Ag₆Cu₆Sn₃Sb in Pmm2, ε_biax = -1.5% in the (001) plane by PBEsol (remark: doubtful) → D(E) averaged from about 0.4 eV below to about 0.4 eV above E_F 0.263 states/eV per atom, ΔE vs. the undeformed cell 1.747 meV/atom
YGa₅Al₂O₁₂ in R3 by PBEsol → enthalpy of formation -2.42 eV atom⁻¹
VTaC₂ in P4/mmm by PBE → D(E) averaged from about 0.2 eV below to about 0.2 eV above E_F 0.510 states/eV per atom, Fermi-surface average of v_F 5.154 10⁵ m/s, Hill shear modulus 217.1 GPa, VRH Young's modulus 527.3 GPa, single-crystal elastic constant C11 598.0 GPa, single-crystal elastic constant C12 211.3 GPa
CdSn₂GeO₄ in Cm by optB88-vdW → effective mass of electrons 0.94 m0
Cr4N in P-43m by PET-OMat-S (machine-learned potential) (remark: without LO-TO splitting) → highest phonon wavenumber at q = 0 (without LO–TO splitting) 590 cm⁻¹
GeZrO₄ in R3̄m, at the lattice parameters of HfZrO₄ by r2SCAN → average nearest-neighbour interatomic distance 2.085 angstrom, ⟨d⟩ from the Ge site to its 8 NNs 2.123 angstrom
VSeO5 in Pnma by SevenNet-l3i5 (machine-learned potential) → V/N 14.8 Å³/atom
LiMnO₂ in Fddd, ε_biax = -0.75% in the (001) plane by SevenNet-0 (machine-learned potential) → ΔE vs. the undeformed cell 0.699 meV/atom, avg. in-plane stress (+ = tension) -1.493 GPa
GeSb₂Se₂Te₂ in I4̄m2 by PET-MAD-S 1.6 (machine-learned potential) (remark: without LO-TO splitting) → highest phonon wavenumber at q = 0 (without LO–TO splitting) 135 cm⁻¹
cubic perovskite CsCdBr₃ by LDA → calculated lowest direct band-gap energy E_dir 0.846 eV [measured: CsCdBr3 (P63/mmc): optical gap 4.1 eV (experimental value quoted from earlier work)]
CrFe2CoNi8 in P4/mmm by MACE-MPA-0 (machine-learned potential) → bulk modulus 204 GPa
BaPbZr₂O₆ in Amm2 by PBEsol → V/N 14.6 Å³/atom